First-principles data

Within PET-MAD-S 1.6 (machine-learned potential), Ba4N2FCl in R-3m is found to have a lowest optical phonon at the zone centre (negative if imaginary) of 31.43 cm⁻¹.
zinc-blende BP in F-43m (-2% uniaxial strain along [110]) was studied in hybrid DFT (HSE06), where its volume equals 11.4 Å³/atom. As measured, unstrained BP (F-43m) has a volume of 11.77 Å³/atom (diffraction).
Ca2BiSb2 in Immm (+1.2% biaxial strain in the (100) plane) was studied in PET-MAD-S 1.6 (machine-learned potential), where its volume equals 30.9 Å³/atom.
Within DFT (r2SCAN), MnGaGe in P4/nmm (+2.25% shear strain between [110] and [001]) is found to have a lowest optical phonon at the zone centre (negative if imaginary) of 92.53 cm⁻¹.
Within DFT-PBEsol, InSb-I is found to have a volume of 34.7 Å³/atom. Experiment gives it a volume of 34.12 Å³/atom (diffraction).
Ge2Sn4SiC in Amm2 (uniaxial strain ε = +1.6% along [100]) was studied in DFT-PBEsol (remark: without LO-TO splitting), where its highest zone-center phonon equals 496 cm-1.
Within mBEEF, Sr2OPo in P4/nmm is found to have a calculated smallest direct gap of 2.392 eV.
Within DFT (LDA), SbGaO2S in P4mm is found to have a hole mass (harmonic mean over directions) of 0.553 m_e, a shear modulus (Hill average) of 33.83 GPa, a Young's modulus (Hill average) of 92.40 GPa, an elastic constant C11 of 200.8 GPa and an elastic constant C12 of 134.9 GPa.
SnGe2SeTe2 in P3m1 was studied in r2SCAN+rVV10, where its formation energy equals -0.17 eV/atom.
Within DFT-PBEsol, LuPd in Cmcm is found to have a volume of 20.3 Å³/atom. When LuPd (Pm-3m) is measured, the volume is 19.91 Å³/atom (diffraction).
SrAuSn2Si in I4mm was studied in optB86b-vdW, where its formation energy equals -0.43 eV/atom.
CaPd2As4 in I4/mmm was studied in DFT (r2SCAN), where its density equals 5.786 g/cm³, its mean distance to the nearest neighbour equals 2.568 Å, its lattice constant a equals 7.615 Å, its lattice constant c equals 5.470 Å and its mean distance from As to its 4 nearest neighbours equals 2.466 Å.
Within DFT (r2SCAN), Cu2Zn4GeSi in P-6m2 is found to have a density of states within about 0.2 eV of the Fermi level of 0.305 states/eV per atom.
Within PBEsol+DMFT, Mn2AlB2 MAB phase (uniaxial strain ∥ [100]: +2%, transverse dimensions constant) is found to have a largest lasting moment of a d shell in the paramagnet of 0.532 μB, a largest instantaneous moment of a d shell of 1.894 μB and a mass enhancement of the quasiparticles of 1.685.
Within DFT-PBEsol, Rb2PdSSe in Imm2 is found to have an electron effective mass of 0.66 m_e.
Ti2Mo in Fmmm (at the lattice parameters of V2Mo) was studied in r2SCAN+SOC, where its density of states within about 0.2 eV of the Fermi level equals 1.327 states/eV per atom and its mean Fermi velocity equals 3.264 10⁵ m/s.
Within hybrid DFT (HSE06), Mo2Ni in I4/mcm is found to have a formation energy of 0.23 eV/atom.
Within DFT (LDA), ZrMo3CN3 in Amm2 (remark: doubtful: it includes the strain energy of another functional's geometry) is found to have a formation energy of -0.76 eV/atom.
B82-Zr2Al in P63/mmc was studied in hybrid DFT (HSE06), where its calculated band gap equals 0.00 eV. Experimentally, Zr2Al (phase not stated) has a band gap of 0 eV (metallic, no gap).
Within DFT (r2SCAN), BaAg2Si2 in I4/mmm ((110) biaxial strain, ε_∥ = +2%, ε_⊥ = 0) is found to have a density of states within about 0.2 eV of the Fermi level of 0.354 states/eV per atom, an energy relative to the unstrained cell of 8.535 meV/atom and a mean in-plane stress, positive in tension of 3.001 GPa.
SrZn2AlGe in I4mm was studied in PBEsol+D3(BJ), where its density of states within about 0.2 eV of the Fermi level equals 0.221 states/eV per atom.
Within DFT (LDA), AlBP2 in R3m (+3.6% shear deformation between [1-100] and [0001]) is found to have an energy relative to the unstrained cell of 3.826 meV/atom and a shear stress of 2.158 GPa.
Within DFT (r2SCAN), SrRu2O6 in P-31m (+1.5% shear strain between [1-100] and [0001]) (remark: without LO-TO splitting) is found to have a highest zone-center phonon of 669 cm-1. In experiments on unstrained SrRu2O6 (layered hexagonal, Ru honeycomb, P-31m), the highest zone-centre phonon is 632.5 cm⁻¹ (powder, 300 K, polarized Raman).
Within SCAN, IrPdSi in F-43m is found to have a volume of 14.5 Å³/atom.